1. Zn2In2S2Se3 (P-3m1): LDA (remark: doubtful: the gap is so narrow that the bands may be inverted) harmonic mean of the directional hole effective masses 0.639 m0
2. Zn2TaN3 (C2/m): PBEsol harmonic mean of the directional hole effective masses 0.515 m0
3. Cu2GaAlO4 (P-3m1): r²SCAN (remark: doubtful: two programs disagree under PBEsol) harmonic mean of the directional hole effective masses 4.147 m0
4. ilmenite-type LiNbO3 (R-3), +0.75% uniaxial strain along [1-100]: HSE06 (remark: doubtful) harmonic mean of the directional hole effective masses 1.688 m0
5. C4H9N (P21/c), sheared by +2.25% between the [100] and [010] axes: rev-vdW-DF2 (remark: doubtful: the cell may not be fully relaxed) harmonic mean of the directional hole effective masses 3.360 m0
6. SnPb7Se4Te4 (Pm): r²SCAN+rVV10 (remark: doubtful) harmonic mean of the directional hole effective masses 0.108 m0
7. Bi7O5F11 (C2): PBEsol (remark: doubtful) harmonic mean of the directional hole effective masses 5.057 m0
8. InAl5Sb6 (Pm), +1% (001) biaxial strain, out-of-plane dimension fixed: LDA harmonic mean of the directional hole effective masses 0.144 m0
9. ordered In0.75Ga0.25S (Cm), under biaxial strain of +1% in the (100) plane: r²SCAN+D3(BJ) harmonic mean of the directional hole effective masses 0.337 m0, total energy per atom referenced to zero strain 1.583 meV/atom, half-trace of the in-plane stress tensor (compression negative) 1.033 GPa
10. BiNbO4 (Cmc21), +1.5% (001) biaxial strain, out-of-plane dimension fixed: PBEsol harmonic mean of the directional hole effective masses 1.400 m0, total energy per atom referenced to zero strain 4.402 meV/atom, half-trace of the in-plane stress tensor (compression negative) 3.813 GPa
11. CaK2Se2 (P-3m1), under biaxial strain of +0.8% in the (10-10) plane: HSE06 (remark: doubtful) harmonic mean of the directional hole effective masses 2.285 m0
12. MgInF5 (C2/c): r²SCAN (remark: doubtful) harmonic mean of the directional hole effective masses 3.794 m0
13. Pb2H6Zn (P21/c): r²SCAN harmonic mean of the directional hole effective masses 0.426 m0
14. Si5H10N2Te2 (C2/c), at 6 GPa: r²SCAN+rVV10+SOC harmonic mean of the directional hole effective masses 0.814 m0
15. NiAs-type BaO (P63/mmc), at 12 GPa: TASK (remark: doubtful) harmonic mean of the directional hole effective masses 0.995 m0
16. BaHfPb2O6 (F-43m): GAM (remark: doubtful) harmonic mean of the directional hole effective masses 1.650 m0
17. NaPbCoH6 (Cm): LDA (remark: doubtful) harmonic mean of the directional hole effective masses 1.546 m0
18. C5H9I4Hg2NO2 (P1): GAM (remark: doubtful) harmonic mean of the directional hole effective masses 2.155 m0
19. Y6WS12 (R-3), -2.4% biaxial strain in the (0001) plane, other dimensions held: TASK harmonic mean of the directional hole effective masses 0.682 m0
20. CuMnO2 (P-1), -1% axial strain in the [100] direction: vdW-DF2 harmonic mean of the directional hole effective masses 1.747 m0, largest atomic spin magnetic moment 3.469 μ_B; vs experimental value: unstrained CuMnO2 (triclinic, magnetically ordered, P-1): ordered moment 3.05 μB (powder, for Mn, earlier neutron diffraction)
21. BaNiF6 (R-3m): AM05 harmonic mean of the directional hole effective masses 5.001 m0
22. Ag2CdSiSe2Te2 (Cm): r²SCAN harmonic mean of the directional hole effective masses 0.489 m0, energy relative to the Fmm2 ordering -4.349 meV/atom
23. Li4BaAs2 (R-3m): r²SCAN harmonic mean of the directional hole effective masses 0.436 m0
24. RbLaSe2 (R-3m): WC harmonic mean of the directional hole effective masses 0.616 m0